DFT results

crystal, symmetry, system, method, remark, result, experimental value
Fe7Pb, I4/mmm, -, r²SCAN, doubtful: it includes the strain energy of another functional's geometry, E_f 0.20 eV atom⁻¹, -
C23H11F5O2S2, P-1, at a pressure of 0.5 GPa, sX-LDA, -, calculated direct band gap 1.781 eV, -
Mn3FePt4, P4/mmm, -, r²SCAN, not the ground state, elastic tensor component C13 151.4 GPa; elastic tensor component C33 260.8 GPa; elastic tensor component C44 101.3 GPa; maximum site-projected spin moment 4.158 μB; isotropic Poisson ratio (VRH) 0.310; longitudinal acoustic velocity (polycrystalline average) 4.539 km/s, -
Rh4NiMn5, P3m1, -, HSE06, -, "near-Fermi-level density of states (DOS, window half-width ≈ 0.2 eV) 0.497 states/eV per atom; spin polarization near the Fermi level -9.51 %; maximum site-projected spin moment 4.245 μB", -
Cs4CrGeBr12, R-3m, -, MACE-MPA-0 (machine-learned potential), -, E_f -1.33 eV atom⁻¹, -
ZnGeSb, P-3m1, -, vdW-DF2, -, "near-Fermi-level density of states (DOS, window half-width ≈ 0.2 eV) 0.240 states/eV per atom", -
TiV15, Pm-3m, -, PBEsol, -, K_0 190 GPa, "TiV15 (alloy, Im-3m): bulk modulus 163 GPa (ultrasonic pulse-echo)"
PbMn2Cl6, P-31m, uniaxial strain ε = +1% along [0001], PBEsol, doubtful, directionally averaged hole effective mass (harmonic mean) 1.223 m_0, -
RuNi3Pt2, P3m1, -, PBEsol+DMFT, -, largest screened d-shell local moment in the paramagnetic phase 0.417 μB; largest instantaneous d-shell magnetic moment 1.583 μB; m*/m_band 2.009, -
ScZrFeGe2, C2/m, -, r²SCAN, -, K_0 136 GPa, -
SrSnSe2, Cm, -, WC, -, average volume per atom 28.4 Å3/atom, -
RhSn2, Cmce, +2% uniaxial strain along [100], HSE12, "doubtful: the average over energy may be far from the value at the Fermi level itself, and can even change the other way", "near-Fermi-level density of states (DOS, window half-width ≈ 0.4 eV) 0.263 states/eV per atom", -